Computed values

* Bi2TiAlO6 (bismuth titanium aluminum oxide) in P4/mmm: vdW-DF-cx ΔE_f -2.3 eV per atom
* Ta2CN in P4/mmm: PBEsol atomic volume 11 Å^3/atom
* zinc metastannate in R32, -3.6% (0001) biaxial strain: HSE06@PBE calculated E_g (direct) 2.929 eV [measured: unstrained ZnSnO3 (R-3): optical gap = 3.7 eV (at an unstated temperature, by optical absorption)]
* MoSSe, sheet, in-plane ε_xx = ε_yy = +1.5%: GFN1-xTB (tight binding) lowest optical-branch frequency at the BZ center (negative for an imaginary mode) 98.95 cm⁻¹